Calculated properties

[optB88-vdW] Pd4Au2Cu5 [C2/m], (100) surface, 19.2 Å film (remark: doubtful: it includes the strain energy of another functional's geometry): γ_surf = 1.8 J/m^2
[PBEsol] HNiOCl (010) surface [R3m, no. 160], 9.7 Å film: net magnetic moment μ = 0.5 μ_B/atom
[r2SCAN+D3(BJ)+SOC] Y2PtAl (110) surface [P4/mmm, no. 123], 10.0 Å film: E_vac − EF = 3.5 eV
[r²SCAN] Pt5Ni7 [C2/m, no. 12], substitutional copper on the nickel site (CuNi) (site 2 of 3), 1 in 21: substitution energy = 0.1 eV
[HISS] Sn5S6Se4 [P3m1, no. 156], neutral vacancy on the sulfur sublattice (VS) (site 5 of 6), 45-atom cell: computed maximum bandgap in the neighbourhood of the Fermi energy = 1.493 eV, computed E_gap (HOMO-LUMO) = 1.493 eV; vs observed: undoped SnS1.2Se0.8 (alloy, P-3m1): optical gap = 1.71 eV (300 K, piezoreflectance)
[HSE06] LaZn2Al2 [I4/mmm]: density of states within about 0.4 eV of the Fermi energy = 0.248 states/eV per atom
[LDA] Ti4CO (110) surface [I4_1md, no. 109], 9.9 Å film (remark: doubtful: it includes the strain energy of another functional's geometry): γ_surf = 3.3 J/m^2
[PBEsol+DMFT] ScNiP [Pnma, no. 62]: maximum PM-phase persistent d-shell moment = 0.000 μ_B, largest instantaneous d-shell moment m_inst = 0.978 μ_B, mass enhancement m*/m = 1.107
[PBEsol] NbMoSn4 [I4/mcm], Sb substituting for Sn, 1 in 16: substitution energy = -0.1 eV
[OFR2] VMnAl2 [P4/mmm, no. 123]: density of states within about 0.4 eV of the Fermi energy = 0.661 states/eV per atom, near-EF spin polarization = -3.01 %, largest local magnetic moment (spin contribution) = 2.517 μ_B
[HSE06+D3(BJ)] In2S3 [Pbam, no. 55]: electron band mass = 0.20 m_e
[r²SCAN] Ta2Cr3Fe [R-3m, no. 166]: net magnetic moment μ = 0.6 μ_B/atom
[r²SCAN] LaHfNbN3 [P2_1/m, no. 11], neutral hafnium on the niobium site (HfNb), 24-atom cell, from the pure elements: energy of formation = -0.8 eV
[PET-OMat-S (machine-learned potential)] HfZr2Ga2 [P4/mbm, no. 127]: compression modulus = 114 GPa
[optB86b-vdW] Mg2Pd2Pt4B [I4/mmm, no. 139]: computed E_gap = 0.0 eV
[r²SCAN] SnGe2Si5 [I-42m, no. 121]: electron band mass = 0.28 m_e
[PBEsol+DMFT] NdRhSi3 (100) surface [I4mm, no. 107], 4.2 Å film: maximum PM-phase persistent d-shell moment = 0.062 μ_B, largest instantaneous d-shell moment m_inst = 1.154 μ_B, mass enhancement m*/m = 1.035
[HSE06] CaLa5 (110) surface [P4/mmm, no. 123], 7.7 Å film: computed E_gap = 0.0 eV
[PBEsol] GeSi5 [C2, no. 5], neutral silicon on the germanium site (SiGe), 48-atom cell, Ge-rich: energy of formation = 0.0 eV
[r²SCAN] gamma-GaSe, substitutional tantalum on the gallium site (TaGa) (site 2 of 2), 1 in 14: total spin moment ms of the cell = 2 μ_B, largest local magnetic moment (spin contribution) = 1.090 μ_B
[r2SCAN+D3(BJ)-ATM] InAlPSb [R3m, no. 160], neutral vacancy on the phosphorus sublattice (VP) (next to 4 Al), 32-atom cell, from the pure elements: energy of formation = 3.8 eV
[r²SCAN] YPtGa4 [Cmcm]: heat of formation = -0.7 eV atom⁻¹
[PBEsol] Zn6S2Se3Te [Cm], Br substituting for Se (site 2 of 3), 1 in 9 (remark: doubtful): substitution energy = 1.5 eV
[OFR2] Cs4AuCuAs2 [C2/m, no. 12], neutral copper on the gold site (CuAu), 32-atom cell, from the pure elements (remark: doubtful: it includes the strain energy of another functional's geometry): energy of formation = 0.8 eV